According to DFT-PBEsol, TiHfCN (#160) (+1.5% [0001] uniaxial strain) has a calculated band gap of 0.00 eV.

According to DFT (LDA), PdP2 (#15) (remark: without LO-TO splitting) has a highest zone-center phonon frequency of 473 cm⁻¹.

At the PET-MAD-S 1.6 (machine-learned potential) level, ordered Cd0.2Mg0.8S (#160) shows an elastic constant C44 of 17.05 GPa.

According to SevenNet-0 (machine-learned potential), LuTaO4 (#14) (remark: without LO-TO splitting) has a highest zone-center phonon frequency of 828 cm⁻¹.

At the SevenNet-l3i5 (machine-learned potential) level, FeCoB2 (#11) shows a bulk modulus of 259 GPa.

According to GFN1-xTB (tight binding), ordered Hf0.25Ti0.75O2 (#65) (+1.5% biaxial strain parallel to (010)) (remark: doubtful) has a mean electron effective mass of 1.46 electron masses.

At the SCAN level, ordered Sn0.5Ge0.5 (#119) (+3.6% [110] uniaxial strain) shows a density of states within about 0.2 eV of the Fermi level of 0.459 states/eV per atom and a mean Fermi velocity of 12.56 10⁵ m/s.

According to r2SCAN+rVV10, Sc4YN5 (#71) has a volume of 12.0 Å³ per atom.

At the DFT-PBEsol level, MgMn6Sn6 (#191) (ferromagnetic) shows a volume of 16.8 Å³ per atom.

According to DFT-PBEsol, WMoRu2Co4 (#38) (+1% biaxial strain parallel to (001)) has a calculated band gap of 0.00 eV.

At the DFT-PBEsol level, NbCrSe2 (#187) (+1% biaxial strain parallel to (10-10)) (remark: not the ground state) shows a net magnetic moment of 1.06 μB per atom.

At the PBE+U level, Co3Sb4O6F6 (I-43m) shows a lattice constant a of 8.290 Å. In experiments on it, a = 8.176 Å (293 K, diffraction).

At the PBE+D3 level, a sheet of SnMgO2 (ε = +3% along the shortest lattice translation, zero transverse strain) shows an energy relative to the unstrained cell of 5.889 meV/atom and a uniaxial stress, positive in tension of 1.546 N/m.

According to DFT-PBE, PbZrO3 (Pm-3m) (on the lattice of PbTiO3) has a mean electron effective mass of 0.26 electron masses.

At the revPBE level, PdNiGeSi (#31) (+0.5% biaxial strain parallel to (100)) shows a volume of 14.7 Å³ per atom.

According to rev-vdW-DF2, Al3B5N8 (#25) (pressure: 3 GPa) has a volume of 9.6 Å³ per atom.